Simulation summary

According to hybrid DFT (HSE06), GaSbO4 (No. 13) has a calculated minimum direct energy gap of 3.34 eV.

According to hybrid DFT (HSE06), GeSi10N12 (I-43m) has a calculated minimum direct energy gap of 5.25 eV.

According to hybrid DFT (HSE06), BeN2H4 (No. 122) has a calculated minimum direct energy gap of 5.14 eV.

At the r2SCAN+rVV10 level, PtK2F6 (No. 225) shows a calculated minimum direct energy gap of 3.19 eV.

At the hybrid DFT (HSE06) level, In2BaSiTe6 (No. 97) shows a calculated minimum direct energy gap of 1.55 eV.

At the hybrid DFT (HSE06) level, HgBa2O2Cl2 (No. 64) shows a calculated minimum direct energy gap of 3.72 eV.

Experiment gives AlH3 (R-3c) an optical gap of 3.72 eV (powder, UV-vis diffuse reflectance absorption edge). According to hybrid DFT (HSE06), AlH3 (No. 167) has a calculated minimum direct energy gap of 3.59 eV.

According to hybrid DFT (HSE06), SmRbO2 (No. 166) (remark: 4f levels left out) has a calculated minimum direct energy gap of 5.02 eV.

According to hybrid DFT (HSE06), PbCuBr3 (Cmcm) has a calculated minimum direct energy gap of 2.68 eV.

At the hybrid DFT (HSE06) level, AgYSe2 (No. 62) shows a calculated minimum direct energy gap of 2.77 eV.

Experiment gives CuNdO2 (R-3m) an optical gap of 3.14 eV (powder). At the hybrid DFT (HSE06) level, delafossite-type CuNdO2 (remark: 4f levels left out) shows a calculated minimum direct energy gap of 3.89 eV.

According to hybrid DFT (HSE06), ZrIn2Br6 (No. 128) has a calculated minimum direct energy gap of 2.92 eV.